First-principles data

Q: What does DFT (r2SCAN) give for Ir3In in Pm-3m?
A: The average volume per atom is 16 Å³/atom.

Q: What does vdW-DF-cx give for CaCuO2 in P4/mmm, tetragonal?
A: The average volume per atom is 12 Å³/atom.

Q: What does DFT (PBEsol) give for VNbCN in P4/mmm (+2.4% biaxial strain in the (001) plane)?
A: The average volume per atom is 10 Å³/atom.

Experimentally, CuAl2 (I4/mcm) has a volume of 14.96 Å³/atom (diffraction).
Q: What does DFT (PBEsol) give for CuAl2 in I4/mmm, tetragonal?
A: The average volume per atom is 14 Å³/atom.

Task: estimate the DFT (r2SCAN) result for TaGe in F-43m, cubic.
Answer: average volume per atom 25 Å³/atom

Q: What does DFT (PBE) give for ordered Mg0.6Zn0.4O in R-3m, rhombohedral (at a pressure of 4 GPa)?
A: The average volume per atom is 10 Å³/atom.

Experiment gives unstrained PtS (P42/mmc) a volume of 18.36 Å³/atom (diffraction).
Q: What does DFT-LDA give for PtS in P42/mmc (+3% biaxial strain in the (100) plane)?
A: The average volume per atom is 18 Å³/atom.

Experiment gives GeO2 (P3221) a volume of 13.53 Å³/atom (diffraction).
Q: What does rigid-ion Morse (force field) give for hexagonal GeO2?
A: The average volume per atom is 17 Å³/atom.

Task: estimate the DFT (PBEsol) result for Hf2CN in R-3m, rhombohedral ((0001) in-plane biaxial strain of +1%).
Answer: average volume per atom 12 Å³/atom

Q: What does DFT (PBE) give for ZrMoS5 in I4mm (at 2 GPa)?
A: The average volume per atom is 34 Å³/atom.

Q: What does DFT (PBE) give for Ti2NbTaSi4 in Pmmm, orthorhombic ((010) in-plane biaxial strain of -0.8%)?
A: The average volume per atom is 15 Å³/atom.

Task: estimate the DFT (PBEsol) result for PbCaZr2O6 in P4/mmm, tetragonal.
Answer: average volume per atom 14 Å³/atom

Task: estimate the DFT (PBE) result for LuMn6Al6 in Immm, orthorhombic.
Answer: average volume per atom 14 Å³/atom

Task: estimate the EAM (force field) result for CoPdNi2 in R3m.
Answer: average volume per atom 12 Å³/atom

In experiments on unstrained LiCoF4 (P21/c), the volume is 10.61 Å³/atom (diffraction).
Q: What does MACE-MPA-0 (machine-learned potential) give for LiCoF4 in P21/c, monoclinic (uniaxial strain ε = -2% along [100]) (remark: not the ground state)?
A: The average volume per atom is 12 Å³/atom.

Task: estimate the DFT (PBE) result for MgZnW2O8 in P2, monoclinic.
Answer: average volume per atom 11 Å³/atom

Q: What does PET-OMat-S (machine-learned potential) give for ZrNbAg2 in Amm2, orthorhombic?
A: The average volume per atom is 19 Å³/atom.

In experiments on unstrained HgTe (F-43m), the volume is 33.85 Å³/atom (diffraction).
Q: What does DFT (r2SCAN) give for wurtzite HgTe in P63mc (+2.4% biaxial strain in the (11-20) plane)?
A: The average volume per atom is 36 Å³/atom.

Q: What does PET-OMat-S (machine-learned potential) give for Cs2Cu2Cl3Br3 in Cm, monoclinic?
A: The average volume per atom is 31 Å³/atom.

Q: What does GFN1-xTB (tight binding) give for WCo2Ni2Si7 in R3m (remark: doubtful: it relaxed to a cell whose proportions differ from the given one's by over 8%)?
A: The average volume per atom is 15 Å³/atom.

Q: What does DFT (PBE) give for GeSi2O6 in C2 (-2.4% uniaxial strain along [100])?
A: The average volume per atom is 13 Å³/atom.

As measured, Pt (Fm-3m) has a volume of 15.08 Å³/atom (diffraction).
Task: estimate the DFT (PBEsol) result for Pt in Fm-3m.
Answer: average volume per atom 15 Å³/atom

Q: What does DFT (PBE) give for Mn3SnO in R-3m, rhombohedral?
A: The average volume per atom is 14 Å³/atom.

Task: estimate the DFT (PBEsol) result for Mn3InC in Pm-3m (spins ferromagnetic).
Answer: average volume per atom 12 Å³/atom

In the lab, Nb5Si3 (I4/mcm) shows a volume of 15.91 Å³/atom (diffraction).
Q: What does PET-MAD-S 1.6 (machine-learned potential) give for Mn5Si3-type Nb5Si3?
A: The average volume per atom is 16 Å³/atom.

Task: estimate the AM05 result for Ge2Si in I4/mmm, tetragonal.
Answer: average volume per atom 17 Å³/atom

Task: estimate the PET-OMat-S (machine-learned potential) result for ordered Ta0.5Nb0.5P in Pmm2, orthorhombic (uniaxial strain ε = -1% along [100]).
Answer: average volume per atom 16 Å³/atom

Q: What does DFT (PBEsol) give for Sn3Si3C2Ge4 in Pmm2, orthorhombic ((100) in-plane biaxial strain of +2%)?
A: The average volume per atom is 20 Å³/atom.

Task: estimate the MACE-MPA-0 (machine-learned potential) result for MgZn5O6 in Cm, monoclinic ((001) in-plane biaxial strain of +0.8%).
Answer: average volume per atom 12 Å³/atom

Task: estimate the SevenNet-0 (machine-learned potential) result for BaSrHf2O6 in P4/mmm, tetragonal (at a pressure of 6 GPa).
Answer: average volume per atom 14 Å³/atom

Q: What does DFT (PBE) give for Pb2HfTiO6 in P4mm, tetragonal?
A: The average volume per atom is 14 Å³/atom.

Task: estimate the GFN1-xTB (tight binding) result for ordered Sn0.25Si0.25Ge0.5 in P31m, trigonal.
Answer: average volume per atom 26 Å³/atom